DFT results

t-HfO$_{2}$ by DFT-r2SCAN => shear modulus 64 GPa, Young's modulus 173 GPa; vs expt.: HfO2 (P21/c): shear modulus 109.2 GPa (powder, sonic resonance at room temperature); HfO2 (phase not stated): Young's modulus 220 GPa
Sc$_{3}$In$_{2}$Se$_{6}$ (C2/m, #12) by r²SCAN+rVV10 => shear modulus 29 GPa, Young's modulus 72 GPa
Sr$_{15}$Cu$_{8}$Ir$_{8}$VO$_{48}$ (P1, #1) by r²SCAN+U => shear modulus 46 GPa, Young's modulus 123 GPa
Mn$_{5}$Rh$_{6}$Al (Cmmm, #65) by DFT-r2SCAN => shear modulus 85 GPa, Young's modulus 220 GPa
TiNi$_{15}$Al$_{4}$ (P4/mmm, #123) by DFT-r2SCAN => shear modulus 104 GPa, Young's modulus 266 GPa
Mg6Pb2Si (Immm) by DFT-r2SCAN => shear modulus 37 GPa, Young's modulus 88 GPa
Ca$_{4}$TiN$_{4}$ (P$\bar{1}$, #2) by DFT-r2SCAN => shear modulus 48 GPa, Young's modulus 125 GPa
ZnC6O3NH14Cl (P-1) by r²SCAN+rVV10 => shear modulus 8 GPa, Young's modulus 19 GPa
shandite Co$_{3}$InSnS$_{2}$ by r²SCAN+rVV10 => shear modulus 76 GPa, Young's modulus 188 GPa
Hf4ZnN2 (R-3m) by r²SCAN+rVV10 => shear modulus 107 GPa, Young's modulus 267 GPa
Rb$_{2}$BaTa$_{2}$O$_{7}$ (I4/mmm, #139) by DFT (LDA) => shear modulus 56 GPa, Young's modulus 143 GPa
Ni$_{2}$CoTi$_{3}$(PO$_{4}$)$_{6}$ (R3, #146) by r²SCAN+U => shear modulus 62 GPa, Young's modulus 161 GPa